Within hybrid DFT (HSE06), tetragonal TaVTi4Ga2 (I4/mmm, tetragonal) (remark: doubtful; without LO-TO splitting) is found to have a highest phonon wavenumber at q = 0 (without LO–TO splitting) of 283 1/cm. tetragonal Zn2GeSiAs4 (I-42m, tetragonal) was studied in PET-OMat-S (machine-learned potential) (remark: without LO-TO splitting), where its highest phonon wavenumber at q = 0 (without LO–TO splitting) equals 376 1/cm. cubic TiCu2Ir (Fm-3m, cubic) was studied in DFT (PBEsol), where its N(E) within ~0.2 eV of E_F equals 1.415 states/eV per atom, its mean Fermi velocity ⟨v_F⟩ equals 2.177 10⁵ m/s, its Drude plasma energy ħω_p averaged over directions equals 4.670 eV and its direction-averaged resistivity scaling figure of merit (ρ_0λ) equals 6.690 10⁻¹⁶ Ω m². monoclinic Rb2MgZn2Se4 (C2/m, monoclinic) was studied in r²SCAN-L (remark: doubtful), where its hole eff. mass (directional harmonic avg.) equals 1.257 m_e. Within DFT (PBEsol), Mg2Cd3S5 (Cm) is found to have a static dielectric constant of 8.3. cubic CoNi3Mn4 (Im-3m, cubic) was studied in mBEEF (remark: doubtful: it includes the strain energy of another functional's geometry), where its enthalpy of formation equals -0.29 eV atom⁻¹. rhombohedral BiSb3Se4Te2 (R3m, rhombohedral) was studied in r²SCAN+rVV10, where its cell length a equals 4.148 angstrom, its unit-cell edge length c equals 59.09 angstrom, its density ρ equals 6.480 g/cm3 and its mean nearest-neighbor separation equals 2.890 angstrom. rhombohedral GeSbTe3 (R-3, rhombohedral) was studied in optB88-vdW, where its calculated VBM–CBM gap equals 0.00 eV. Within TASK, cubic ZrIrSb (F-43m, cubic) is found to have an effective mass of electrons of 0.41 m_e. Within r²SCAN+rVV10, tetragonal CoNi2Ga3 (P4/mmm, tetragonal) (under 2 GPa) is found to have a N(E) within ~0.2 eV of E_F of 0.469 states/eV per atom. Within vdW-DF, h-zirconium ruthenium phosphide is found to have a calculated VBM–CBM gap of 0.00 eV. When it is measured, the band gap is 0 eV (hexagonal ZrRuSi type (ordered Fe2P), a metal, no gap). PdAs2 (C2/c) was studied in DFT (PBEsol) (remark: doubtful: the gap is so narrow that the bands may be inverted), where its hole eff. mass (directional harmonic avg.) equals 0.312 m_e. Within DFT (PBEsol), orthorhombic Mg2Be3S4Se (Imm2, orthorhombic) (remark: without LO-TO splitting) is found to have a highest phonon wavenumber at q = 0 (without LO–TO splitting) of 593 1/cm. Within DFT (PBEsol), orthorhombic WNi2 (Cmcm, orthorhombic) is found to have a Debye temperature from elastic constants of 405.0 K. Within mBEEF, orthorhombic TaIr5 (Cmmm, orthorhombic) ((001) in-plane biaxial strain of +1.5%) is found to have a V/N of 14.3 Å³/atom. infinite-layer SrCuO2 (P4/mmm) (+2.25% uniaxial strain along [100], other dimensions held) was studied in DFT (PBEsol) (remark: without LO-TO splitting), where its highest phonon wavenumber at q = 0 (without LO–TO splitting) equals 511 1/cm. As measured, unstrained SrCuO2 (Cmcm) has a highest zone-centre phonon of 580 cm⁻¹ (single crystal, polarized far-infrared reflectivity fit).